HSE run on BiCsNa (P-1, triclinic) finished: calculated minimum vertical gap between the valence and conduction bands = 0.75 eV, calculated E_gap with SO coupling = 0.24 eV, calculated direct band gap with SOC = 0.40 eV
r2SCAN+rVV10 run on Cl6CuKSb (P1, triclinic) finished: calculated minimum vertical gap between the valence and conduction bands = 1.14 eV, calculated E_gap with SO coupling = 1.09 eV
r2SCAN+rVV10 run on C12H16CaCl2N4O4 (C2/c, monoclinic) finished: calculated minimum vertical gap between the valence and conduction bands = 3.92 eV
HSE run on Br8HgLi3Na3 (R-3m, rhombohedral) finished: calculated minimum vertical gap between the valence and conduction bands = 2.99 eV, calculated E_gap with SO coupling = 2.95 eV, calculated direct band gap with SOC = 2.95 eV
r²SCAN run on CuF6Sr2 (I4/mmm, tetragonal) finished: calculated minimum vertical gap between the valence and conduction bands = 1.07 eV
r2SCAN+U run on CeF6NaNi (P-31c, trigonal) finished: calculated minimum vertical gap between the valence and conduction bands = 2.26 eV
HSE run on HgSSn (P3m1, trigonal) finished: calculated minimum vertical gap between the valence and conduction bands = 1.57 eV, calculated E_gap with SO coupling = 0.62 eV, calculated direct band gap with SOC = 1.43 eV
HSE run on Cs3Mg2CdF9 (P-3m1) finished: calculated minimum vertical gap between the valence and conduction bands = 7.46 eV, calculated E_gap with SO coupling = 7.32 eV
r²SCAN run on Rb3K(TeO3)2 (P-3m1) finished: calculated minimum vertical gap between the valence and conduction bands = 4.05 eV, calculated E_gap with SO coupling = 3.88 eV
GW (G0W0 from r2SCAN) run on O8P2SrZr (P-1, triclinic) finished: calculated minimum vertical gap between the valence and conduction bands = 7.54 eV, Z factor at the valence band edge = 0.79, Z(CBM) = 0.82, calculated E_gap with SO coupling = 7.46 eV, calculated direct band gap with SOC = 7.54 eV
r2SCAN+U+rVV10 run on CaI6Mn2 (P-31m, trigonal) finished: calculated minimum vertical gap between the valence and conduction bands = 3.32 eV, calculated E_gap with SO coupling = 3.03 eV
HSE run on Cu2GeSe4Zn (I-4, tetragonal) finished: calculated minimum vertical gap between the valence and conduction bands = 1.05 eV, calculated E_gap with SO coupling = 0.98 eV, calculated direct band gap with SOC = 0.98 eV [lab value: band gap 1.38 eV (powder, diffuse reflectance)]
r²SCAN run on YbCd4O(BO3)3 (Cm) finished: calculated minimum vertical gap between the valence and conduction bands = 0.88 eV, calculated E_gap with SO coupling = 0.74 eV
HSE run on Co2Sn3Se3 (R-3) finished: calculated minimum vertical gap between the valence and conduction bands = 1.13 eV, calculated E_gap with SO coupling = 0.93 eV, calculated direct band gap with SOC = 1.13 eV
HSE run on MgO (P4_2/mnm, tetragonal) finished: calculated minimum vertical gap between the valence and conduction bands = 5.12 eV, calculated E_gap with SO coupling = 5.12 eV [lab value: MgO (rock-salt, Fm-3m): band gap 7.8 eV (approximate); MgO (rocksalt, Fm-3m): band gap 7.5 eV (direct)]
r2SCAN+rVV10 run on K2P2S7Sc (P-1, triclinic) finished: calculated minimum vertical gap between the valence and conduction bands = 2.48 eV
HSE run on C (Immm, orthorhombic) finished: calculated minimum vertical gap between the valence and conduction bands = 1.55 eV, calculated E_gap with SO coupling = 1.36 eV [lab value: C (diamond): smallest direct gap 7.3 eV (E0' transition), band gap 5.5 eV (indirect, CVD diamond, EELS)]
r2SCAN+U run on Tl2Ni(SeO4)2·6H2O (P21/c) finished: calculated minimum vertical gap between the valence and conduction bands = 4.43 eV, calculated E_gap with SO coupling = 4.24 eV
HSE run on CsS3Ta (Pnma, orthorhombic) finished: calculated minimum vertical gap between the valence and conduction bands = 1.95 eV, calculated E_gap with SO coupling = 1.95 eV, calculated direct band gap with SOC = 1.95 eV
r²SCAN run on F6HHgRb2 (C2/m, monoclinic) finished: calculated minimum vertical gap between the valence and conduction bands = 1.09 eV, calculated E_gap with SO coupling = 1.02 eV
HSE run on Tl2CuCdBr6 (I4/m) finished: calculated minimum vertical gap between the valence and conduction bands = 1.78 eV, calculated E_gap with SO coupling = 1.71 eV
HSE run on CaCeLi2S4 (P2/m, monoclinic) finished: calculated minimum vertical gap between the valence and conduction bands = 2.34 eV, calculated E_gap with SO coupling = 1.96 eV, calculated direct band gap with SOC = 2.24 eV
r2SCAN+U run on GaCrIrO6 (P42nm) finished: calculated minimum vertical gap between the valence and conduction bands = 0.26 eV, calculated E_gap with SO coupling = 0.00 eV
HSE run on AsCaO6Rh (P-31c, trigonal) finished: calculated minimum vertical gap between the valence and conduction bands = 1.14 eV
HSE run on Br3ClSe (Pmn2_1, orthorhombic) finished: calculated minimum vertical gap between the valence and conduction bands = 2.71 eV, calculated E_gap with SO coupling = 2.16 eV
HSE run on Cs4S6SiTc (P1, triclinic) finished: calculated minimum vertical gap between the valence and conduction bands = 1.99 eV
r2SCAN+rVV10 run on BaBr6LaLi (P-31c, trigonal) finished: calculated minimum vertical gap between the valence and conduction bands = 4.48 eV
HSE run on BaCoO7YZn3 (Cmc2_1, orthorhombic) finished: calculated minimum vertical gap between the valence and conduction bands = 2.88 eV
r2SCAN+rVV10 run on C15H9Br2NO3 (P-1, triclinic) finished: calculated minimum vertical gap between the valence and conduction bands = 1.80 eV
HSE run on C10H10Cl2N2O8 (P2_1/c, monoclinic) finished: calculated minimum vertical gap between the valence and conduction bands = 3.88 eV, calculated E_gap with SO coupling = 3.88 eV
HSE run on Cl6Cu2Na2Tl (P-1, triclinic) finished: calculated minimum vertical gap between the valence and conduction bands = 0.16 eV
r2SCAN+rVV10 run on C11H16BNO4 (P2_1, monoclinic) finished: calculated minimum vertical gap between the valence and conduction bands = 4.60 eV